Simulation summary

[HSE06] HgSO4 in Pmn21: theoretical E_g = 3.23 eV; vs measured: band gap 4.13 eV (298 K, UV-Vis-NIR transmittance)
[G0W0 with spin-orbit coupling] Mg2ZnTe3 in Cc: theoretical E_g = 3.26 eV
[r2SCAN] joegoldsteinite (MnCr2S4): theoretical E_g = 1.45 eV
[r2SCAN+rVV10] ZnP4 in P41212: theoretical E_g = 1.05 eV
[r2SCAN] ScZn12 in I4/mmm: theoretical E_g = 0.00 eV
[HSE06] Zn3Ta2O8 in C2/c: theoretical E_g = 5.46 eV; vs measured: band gap 4.5 eV (powder, UV-Vis diffuse reflectance)
[HSE06] SrMg14ZnO16 in P4/mmm: theoretical E_g = 4.55 eV
[HSE06] HfAsSe in Immm: theoretical E_g = 0.00 eV
[HSE06] ZrTiInN in P63mc: theoretical E_g = 0.00 eV
[r2SCAN] Zr3Os in I-42m: theoretical E_g = 0.00 eV
[DD-r2SCANH with spin-orbit coupling] AgMgGaTe3 in Cm: theoretical E_g = 1.18 eV
[HSE06] CaBe2N2 in I4/mcm: theoretical E_g = 3.73 eV
[HSE06] AgMg2GaS4 in Pmn21: theoretical E_g = 3.46 eV
[HSE06] KAu(SO4)2 in C2/c: theoretical E_g = 3.16 eV
[HSE06] Ba8Zr3Sb4O24 in I4/mmm: theoretical E_g = 5.23 eV
[HSE06] alpha-ZnP2O6 in C2/c: theoretical E_g = 7.08 eV
[G0W0 with spin-orbit coupling] Bi3B5O12 in Pnma: theoretical E_g = 5.14 eV
[r2SCAN] Re2SbO6 in C2/c: theoretical E_g = 0.00 eV
[HSE06] Y4CuTe3 in Cmmm: theoretical E_g = 0.00 eV
[r2SCANh] NaGaTeO5 in C2/c: theoretical E_g = 3.61 eV
[r2SCAN] Nd3TmO6 in R-3 (remark: 4f levels left out): theoretical E_g = 4.56 eV
[HSE06] Cs2SnSe3 in C2/m: theoretical E_g = 2.80 eV
[r2SCAN] Mg6Cd3In in P21/m: theoretical E_g = 0.00 eV
[HSE06] CaSc2Te4 in P2/m: theoretical E_g = 0.85 eV
[HSE06] Mg2HgSe3 in Cmc21: theoretical E_g = 2.30 eV
[HSE06] NdCuTe2 in P21/c (remark: 4f levels left out): theoretical E_g = 1.17 eV
[HSE06] AgHg2AlSe4 in I-42m: theoretical E_g = 0.95 eV
[HSE06] Ba2CaTeO6 in Fm-3m: theoretical E_g = 5.22 eV
[DD-RSH-CAM with spin-orbit coupling] ordered ZnTe0.8S0.2 in P3m1: theoretical E_g = 1.39 eV
[r2SCAN+rVV10] LuTa3O9 in P21/m: theoretical E_g = 3.97 eV
[HSE06] Ga4SnSb2Te in I-4: theoretical E_g = 0.70 eV
[r2SCAN+rVV10] B2 ScAl in Pm-3m: theoretical E_g = 0.00 eV